Simulation summary

Formula	Symmetry	System	Method	Remark	Result	expt.
CuHfNi2	I-4m2	-	r2SCAN	-	electronic DOS in a window of about ±0.2 eV centered on the Fermi energy 0.281 states/eV per atom; mean carrier speed at the Fermi energy 5.706 10⁵ m/s; Drude plasma energy ħω_p averaged over directions 4.495 eV; ab-plane unscreened plasma frequency 4.891 eV; ρ0λ averaged over transport directions 15.16 10⁻¹⁶ Ω m²; in-plane ρλ product 12.76 10⁻¹⁶ Ω m²	-
B2 RhAl	Pm-3m	-2% biaxial strain in the (110) plane	CHGNet 0.3.0 (machine-learned potential)	-	wavenumber of the lowest-lying optical phonon at the Brillouin zone centre (negative if imaginary) 168.7 cm⁻¹	-
BaPdSi3	I4mm	-	r²SCAN+SOC	-	formation energy per atom -0.5 eV atom⁻¹	-
Pd2PtZr	Cmcm	-	PBEsol	-	wavenumber of the lowest-lying optical phonon at the Brillouin zone centre (negative if imaginary) 100.1 cm⁻¹; e-ph coupling constant 0.146; electron mean free path at room temperature 27.79 nm	-
Nb2PtTa2	Cm	+3.6% uniaxial strain along [010]	r2SCAN	-	cell length a 9.978 angstrom; lattice constant b 3.523 angstrom; c-axis length 7.056 angstrom; density ρ 14.05 g/cm³; average nearest-neighbor distance 2.822 angstrom; smallest first-neighbour distance of platinum 2.847 angstrom	-
Heusler InMnPd2	-	+1.5% biaxial strain in the (001) plane	PBEsol+DMFT	-	largest persistent d-electron local moment in the paramagnet 4.025 μ_B; largest instantaneous d-electron local moment 4.102 μ_B	-
MgPdSr	P-6m2	-	r2SCAN	-	formation energy per atom -0.4 eV atom⁻¹	-
AlB2GaO7Sr	R3	-1.5% biaxial strain in the (0001) plane	HSE06	-	relative change in the (0001) interplanar spacing 1.350 %	-
Re3S5Te3Ti	P3m1	-	r²SCAN+D3(BJ)	-	electronic DOS in a window of about ±0.4 eV centered on the Fermi energy 0.746 states/eV per atom	-
BaSrBi2B2S8	Cm	-	LDA	-	calculated band-gap energy 1.7 eV	-
Cd4SSeTe2	P3m1	-	PBEsol	-	elastic stiffness c44 12.31 GPa; Hill-averaged Poisson ratio 0.361; longitudinal sound velocity vl (polycrystalline) 3.425 km s⁻¹; aggregate shear-wave velocity VS 1.595 km s⁻¹; Debye characteristic temperature from elastic data 171.9 K	-
CoGeTi	P-62m	+3.6% biaxial strain in the (0001) plane	PET-OMat-S (machine-learned potential)	-	wavenumber of the lowest-lying optical phonon at the Brillouin zone centre (negative if imaginary) 41.84 cm⁻¹	-
K2NbO6Sb	Fm-3m	-	PBEsol	-	average volume per atom 13 A^3/atom	-
columbite O2Ti	-	+3.6% shear strain between [001] and [100]	HISS	-	calculated band-gap energy 4.9 eV	O2Ti (Pbcn): band gap = 3.18 eV (powder, nanostructure, valence-loss EELS and UV-VIS diffuse reflectance)
CsGaHP	P3m1	-	PBEsol	-	wavenumber of the lowest-lying optical phonon at the Brillouin zone centre (negative if imaginary) 72.89 cm⁻¹; orientationally averaged electronic relative permittivity εr,∞ 7.293; directionally averaged long-wavelength refractive index 2.701	-
wurtzite BeO	P63mc	+0.75% biaxial strain in the (11-20) plane	r2SCAN	-	cell length a 2.707 angstrom; c-axis length 4.409 angstrom; density ρ 2.984 g/cm³; average nearest-neighbor distance 1.648 angstrom; smallest first-neighbour distance of beryllium 1.648 angstrom; maximum first-shell Be–neighbour separation r_max 1.664 angstrom	unstrained BeO (P63mc): density = 3000 kg/m³, or 3 g/cm³ (300 K); unstrained BeO (wurtzite, P63mc): a = 2.698, c = 4.379 Å
AlInMn	Imma	-	AM05	not the ground state	net magnetization 0.6 μB/atom	-
AuI2Tl	C2/m	-	r2SCAN	-	average electron effective mass 0.52 mₑ	-
AlCoGe	P4/nmm	+2% biaxial strain in the (110) plane, other dimensions held	LDA	-	net magnetization 0.1 μB/atom	-
Cd8Ni3Pd	Pm-3m	-	MS-PBEl	doubtful	electronic DOS in a window of about ±0.4 eV centered on the Fermi energy 0.456 states/eV per atom	-
AgNaS4SnZn	I-4	-	r²SCAN+D3(BJ)+SOC	-	average electron effective mass 0.23 mₑ	-
AsCdHgI3Zn	Pm	-	PBEsol+D3(BJ)	-	average electron effective mass 0.14 mₑ	-
W2P	I4/mcm	on the lattice of W2B	HSE12s	-	electronic DOS in a window of about ±0.2 eV centered on the Fermi energy 0.402 states/eV per atom	-
AlCNTi3 MAX phase	P-3m1	-	PBEsol	-	average volume per atom 12 A^3/atom	-